{"compound": "tantalum gallium antimonide (Ta₆GaSb)", "space_group": "Pm3̄, No. 200", "method": "PET-OMat-S (machine-learned potential)", "longitudinal acoustic velocity (polycrystalline average) [km s⁻¹]": 4.097, "transverse elastic wave velocity in the polycrystal [km s⁻¹]": 1.813, "Θ_D (elastic) [K]": 231.9}
{"compound": "magnesium scandium sulfide (MgScS₂)", "space_group": "R3̄m, No. 166", "method": "HSE", "computed band gap [eV]": 0.00}
{"compound": "ordered Cd₂Si₀.₅Ge₀.₅O₄", "space_group": "F4̄3m, No. 216", "method": "GGA-PBEsol", "lowest ω_opt(Γ) (< 0 if imaginary) [cm-1]": 54.72, "extraordinary minus ordinary refractive index": 0.000}
{"compound": "rubidium copper iodide (Rb₃Cu₂I₅)", "space_group": "Immm, No. 71", "method": "HSE", "V/N [Å3/atom]": 38.4}
{"compound": "Rb2SeBr4", "space_group": "I4/mmm", "system": "-1% biaxial strain in the (110) plane", "method": "GGA-PBEsol", "V/N [Å3/atom]": 36.6}
{"compound": "Cd2ZnSe3", "space_group": "Cmc21", "method": "PET-OMat-S (machine-learned potential)", "Tr(κ_L)/3 at room temperature [W/mK]": 4.185, "mean κ_lat of the monoisotopic crystal at room temperature [W/mK]": 4.248, "experiment": "Cd2ZnSe3 (alloy, P63mc): thermal conductivity 2.449 W/(m K) (295 K, photopyroelectric diffusivity and effusivity)"}
{"compound": "lutetium indium sulfide (Lu₂In₂S)", "space_group": "R3̄m, No. 166", "method": "r²SCAN", "lowest ω_opt(Γ) (< 0 if imaginary) [cm-1]": 50.37}
{"compound": "potassium chloride (KCl₂)", "space_group": "I4/mmm, No. 139", "method": "MACE-MPA-0 (machine-learned potential)", "remark": "without LO-TO splitting", "ω_max(Γ) [cm-1]": 381}
{"compound": "intermetallic ScZrRh₂", "space_group": "P4/mmm, No. 123", "method": "HISS+SOC", "computed band gap [eV]": 0.00}
{"compound": "CaRh2TlSi", "space_group": "I4mm", "system": "at 5 GPa", "method": "HSE12s", "near-Fermi-level density of states (DOS, window half-width ≈ 0.2 eV) [states/eV per atom]": 0.309}
{"compound": "BaCuAl2", "space_group": "R-3m", "method": "GGA-PBEsol", "lowest ω_opt(Γ) (< 0 if imaginary) [cm-1]": 82.38, "e-ph resistivity at room temperature (I ∥ ab) [μΩ-cm]": 24.49, "c-axis resistivity due to electron-phonon scattering at room temperature [μΩ-cm]": 70.89, "EPC constant λ": 0.660, "300 K electron mean free path [nm]": 5.327}
{"compound": "intermetallic MnIr₂Ga", "space_group": "P4/mmm, No. 123", "method": "r²SCAN", "enthalpy of formation [eV atom⁻¹]": -0.48}
{"compound": "lanthanum lithium oxide (LaLiO₂)", "space_group": "R3̄m, No. 166", "method": "HSE", "V/N [Å3/atom]": 17.7}
{"compound": "cubic ZnS", "system": "+3% shear strain between [110] and [001]", "method": "DFT-LDA", "strain energy [meV per atom]": 2.474, "stress in shear [GPa]": 1.426}
{"compound": "strontium calcium zinc arsenide (SrCaZnAs₂)", "space_group": "Cmc2₁, No. 36", "method": "PET-OMAD-S (machine-learned potential)", "isotropic shear modulus μ (Hill approximation) [GPa]": 30.46, "VRH-averaged elastic modulus E [GPa]": 74.64, "ν_VRH": 0.225, "longitudinal acoustic velocity (polycrystalline average) [km s⁻¹]": 4.282, "transverse elastic wave velocity in the polycrystal [km s⁻¹]": 2.551, "Θ_D (elastic) [K]": 290.1}
{"compound": "K2HgTe2", "space_group": "I4/mmm", "method": "GGA-PBEsol", "orientationally averaged electronic relative permittivity ε_r,∞": 4.119, "optical absorption threshold at 10 per micron [eV]": 2.827, "reflectance R at λ = 589 nm [%]": 19.31, "optical constant n at 589 nm": 2.564, "absorption index k at 589 nm": 0.090, "optical constant n at 193 nm": 1.205}
{"compound": "intermetallic CrAu₅", "space_group": "P4/mmm, No. 123", "method": "GGA-PBEsol", "remark": "not the ground state; without LO-TO splitting", "ω_max(Γ) [cm-1]": 221}
{"compound": "intermetallic IrAuCu₂", "space_group": "R3m, No. 160", "method": "r2SCAN+rVV10", "near-Fermi-level density of states (DOS, window half-width ≈ 0.2 eV) [states/eV per atom]": 0.606, "mean Fermi speed [10⁵ m/s]": 4.545}
{"compound": "intermetallic Sr₈BaLaZn₂", "space_group": "I4/mmm, No. 139", "method": "GGA-PBEsol", "V/N [Å3/atom]": 41.8}
{"compound": "cobalt gallium germanide (Co₂GaGe)", "space_group": "Fm3̄m, No. 225", "method": "HSEsol", "C44 [GPa]": 53.31, "largest local spin magnetic moment μ_spin [μB]": 1.029, "ν_VRH": 0.345, "longitudinal acoustic velocity (polycrystalline average) [km s⁻¹]": 5.242, "transverse elastic wave velocity in the polycrystal [km s⁻¹]": 2.549, "Θ_D (elastic) [K]": 378.2}
{"compound": "aluminum nitride (AlN)", "system": "+1% uniaxial strain along [0001]", "method": "GGA-PBEsol", "computed band gap [eV]": 4.10, "experiment": "unstrained AlN (adamantine, P63mc): band gap 6.2 eV (300 K)"}
{"compound": "antiperovskite Mn₄N", "space_group": "Pm3̄m, No. 221", "system": "+1% uniaxial strain along [001]", "method": "HSE", "lowest ω_opt(Γ) (< 0 if imaginary) [cm-1]": 189.4}
{"compound": "copper bromide (CuBr₃)", "space_group": "R3̄m, No. 166", "system": "on the lattice of AgBr3", "method": "r²SCAN", "computed band gap [eV]": 0.00}
{"compound": "MgGeP₂", "space_group": "I4̄2d, No. 122", "method": "DFT-LDA", "V/N [Å3/atom]": 21.5}